- NbWSSe3 [#156], (0001) plane strained biaxially by +0.5%: LDA N(E) within ~0.2 eV of E_F 0.465 states/eV per atom
- TaIrSi2 [#31], (001) plane strained biaxially by +3%: PET-OMat-S (machine-learned potential) average volume per atom 15.0 Å^3/atom
- In2AlN2As [#6]: PBEsol mean bond length between the As site and its 4 nearest neighbours 2.494 Å
- FeCo5O8 [R-3m]: PBE+U average volume per atom 10.0 Å^3/atom
- ordered Sn1.5Ge1.5N4 [#166]: PBE B_0 178 GPa
- CuAl3 [#221]: PBEsol (remark: doubtful) Fermi velocity averaged over the Fermi surface 12.81 10⁵ m/s
- GeSi11 [#156]: SevenNet-l3i5 (machine-learned potential) minimum optical phonon frequency ω_min at the Γ point (imaginary modes negative) 62.88 cm^-1
- CaZn2P2 [#164], (10-10) plane strained biaxially by +1.5%: PBEsol cell length c 6.836 Å, mass density 4.079 g/cm3, average nearest-neighbour interatomic distance 2.507 Å, shortest bond length from P to its first coordination sphere 2.406 Å, largest P–ligand distance in the first coordination shell 2.521 Å, ε_⊥ (normal to the (10-10) plane) -0.735 % [expt.: unstrained CaZn2P2 (trigonal P-3m1 Zintl phase): a = 4.038, c = 6.836 Å (powder X-ray diffraction refinement)]
- LiLu4AlSe8 [#216]: PBEsol minimum optical phonon frequency ω_min at the Γ point (imaginary modes negative) 38.99 cm^-1
- ZrVC2 [#166]: optB88-vdW N(E) within ~0.2 eV of E_F 0.467 states/eV per atom, Fermi velocity averaged over the Fermi surface 3.829 10⁵ m/s
- ZrSnSe4 [P2/m]: PBE+D3(BJ) G_VRH 17.00 GPa, VRH Young's modulus 43.95 GPa
- Ga5SbSe2Te7 [#156]: r²SCAN+rVV10 average volume per atom 26.7 Å^3/atom
- A15 vanadium-gallium [#223]: PBE N(E) within ~0.2 eV of E_F 1.821 states/eV per atom
- L11 PtCo [#166]: PBE (remark: not the ground state) mass density 15.54 g/cm3, average nearest-neighbour interatomic distance 2.649 Å, cell length a 2.707 Å, cell length c 12.83 Å, mean bond length between the Pt site and its 12 nearest neighbours 2.678 Å [expt.: PtCo (P4/mmm): density 15.7 g/cm³ (permanent-magnet alloy, 76.7 wt% Pt)]
- InB7N8 [#8]: PET-OMAD-S+D3(BJ) (machine-learned potential) (remark: without LO-TO splitting) highest Γ-point phonon frequency 1458 cm^-1
- ordered Si0.5Sn0.5 [#156]: r2SCAN (remark: doubtful: it includes the strain energy of another functional's geometry) E_f 0.22 eV atom⁻¹
- CsRbZrCl6 [#216]: SevenNet-l3i5 (machine-learned potential) average volume per atom 33.4 Å^3/atom
- HfTa2C3 [#139], under uniaxial strain of +0.8% in the [100] direction: PBE average volume per atom 11.7 Å^3/atom
- TiTaSi4 [#38], (001) plane strained biaxially by +0.75%: LDA N(E) within ~0.2 eV of E_F 0.419 states/eV per atom, total energy per atom referenced to zero strain 1.711 meV atom⁻¹, average of the two in-plane principal stresses (tension taken as positive) 2.501 GPa
- Al4SbAs3 [Pmm2]: r2SCAN average volume per atom 24.4 Å^3/atom
- Cs2Tl2MnO4 [#11]: PBE+U cell length a 6.190 Å, unit-cell edge length b 6.193 Å, cell length c 11.32 Å, conventional unit-cell parameter β 101.9 °
- ordered Sn0.2Si0.8C [#160], (0001) plane strained biaxially by +3%: MACE-MPA-0+D3(BJ) (machine-learned potential) total energy per atom referenced to zero strain 28.12 meV atom⁻¹, average of the two in-plane principal stresses (tension taken as positive) 12.33 GPa
- ordered CdSe0.5S0.5 [#115], +1.5% (001) biaxial strain, out-of-plane dimension fixed: PBEsol (remark: without LO-TO splitting) highest Γ-point phonon frequency 238 cm^-1
- Ga2SeTe2 [#166]: r²SCAN+rVV10 N(E) within ~0.2 eV of E_F 0.322 states/eV per atom
- CdPbTe2 [#160]: PET-OMat-S (machine-learned potential) E_f -0.33 eV atom⁻¹
- zinc-blende GaN [F-43m], +0.8% uniaxial strain along [001]: PBE minimum optical phonon frequency ω_min at the Γ point (imaginary modes negative) 510.3 cm^-1
- ZnSnO3 [R3c], +0.75% uniaxial strain along [0001]: PBE (remark: doubtful) hole conductivity effective mass (directional harmonic mean) 2.264 m_e
- In2Ga2PSb3 [R3m]: PBE N(E) within ~0.2 eV of E_F 0.089 states/eV per atom
- zincblende aluminum antimonide, using the GaSb cell parameters: PBEsol G_VRH 29.14 GPa, VRH Young's modulus 75.09 GPa, C11 85.75 GPa, C12 45.84 GPa, C44 37.55 GPa [expt.: unstrained AlSb (F-43m): shear modulus 31.9 GPa, C12 43.4 GPa (single crystal, 300 K), C44 40.76 GPa (single crystal, 298 K); unstrained AlSb (sphalerite, F-43m): C11 89.39 GPa (300 K, ultrasonic wave propagation); unstrained AlSb (zincblende, F-43m): Young's modulus 79.4 GPa (isotropic polycrystal average)]
- ordered In0.75Ga0.25Sb [#8]: PBE B_0 38 GPa
- GaB4N3Sb2 [R3m]: PBEsol mass density 5.637 g/cm3, average nearest-neighbour interatomic distance 1.719 Å, cell length a 3.184 Å, cell length c 40.11 Å, first-shell ⟨d⟩ at the Sb site 2.175 Å
- ordered K0.5Na0.5HSe [#6]: PBE average volume per atom 24.2 Å^3/atom